Task: estimate the hybrid DFT (HSE06) result for GeO [Pnma].
Answer: computed smallest direct gap 2.415 eV

Task: estimate the HSE06@PBE result for InGa3Al2N6 [Cm] (+1.5% biaxial strain in the (001) plane, other dimensions held).
Answer: computed smallest direct gap 2.664 eV

Task: estimate the DFT (PBE) result for monoclinic ordered Sn0.5Si0.5O2 [P2, no. 3] (+2% biaxial strain in the (001) plane, other dimensions held).
Answer: computed smallest direct gap 2.632 eV

In experiments on InN (zincblende, F-43m) at ambient pressure, the band gap is 0.61 eV (direct).
Task: estimate the B3LYP result for InN [F-43m] (at 3 GPa).
Answer: computed smallest direct gap 0.865 eV

In experiments on Sn2SiS4 (P21/c), the band gap is 2.0 eV (monoclinic).
Task: estimate the HSE06@PBE result for monoclinic Sn2SiS4 [P21/c, no. 14].
Answer: computed smallest direct gap 2.574 eV

Q: What does optB88-vdW give for orthorhombic Cd4PTe2Br [Pmm2, no. 25] (+2.4% uniaxial strain along [100])?
A: The computed smallest direct gap is 0.280 eV.

Task: estimate the DFT (LDA) result for tetragonal ordered MgS0.25Se0.25Te0.5 [P-42m, no. 111] (+1% biaxial strain in the (001) plane, other dimensions held).
Answer: computed smallest direct gap 1.771 eV

Experimentally, LiAlSe2 (Pna21) has a band gap of 3.6 eV (powder, optical band gap).
Task: estimate the DFT (PBEsol) result for rhombohedral LiAlSe2 (lithium aluminum selenide) [R3m, no. 160].
Answer: computed smallest direct gap 0.750 eV

Task: estimate the PBE+SOC result for a 2D sheet of GeSSe (on the lattice of SnSSe).
Answer: computed smallest direct gap 0.622 eV

Task: estimate the WC result for monoclinic In2CdSe2Te2 [C2, no. 5].
Answer: computed smallest direct gap 0.619 eV

As measured, unstrained ZnO (zinc blende, F-43m) has a band gap of 3.27 eV.
Task: estimate the GW (G0W0 from PBE) result for zinc-blende ZnO (-2% biaxial strain in the (111) plane).
Answer: computed smallest direct gap 1.693 eV

Task: estimate the DFT (PBE) result for monoclinic CuAuCs2O2 [C2/m, no. 12].
Answer: computed smallest direct gap 1.465 eV

Q: What does WC give for SnSi5 [P21/m]?
A: The computed smallest direct gap is 0.228 eV.

Task: estimate the HSE06@PBE result for tetragonal ordered Sn0.5Ge0.5O [P4/nmm, no. 129] (-1.5% biaxial strain in the (001) plane).
Answer: computed smallest direct gap 2.735 eV

In experiments on unstrained HfO2 (phase not stated), the smallest direct gap is 5.9 eV.
Q: What does RPBE give for tetragonal hafnium dioxide (+1% uniaxial strain along [001])?
A: The computed smallest direct gap is 4.967 eV.

In experiments on LaLuO3 (Pnma), the optical gap is 5.6 eV (at an unstated temperature, on a single crystal).
Task: estimate the GW (G0W0 from PBE) result for trigonal LaLuO3 (lanthanum lutetium oxide) [P3m1, no. 156] (remark: doubtful: the result may have an error that comes from the set-up or the analysis).
Answer: computed smallest direct gap 5.361 eV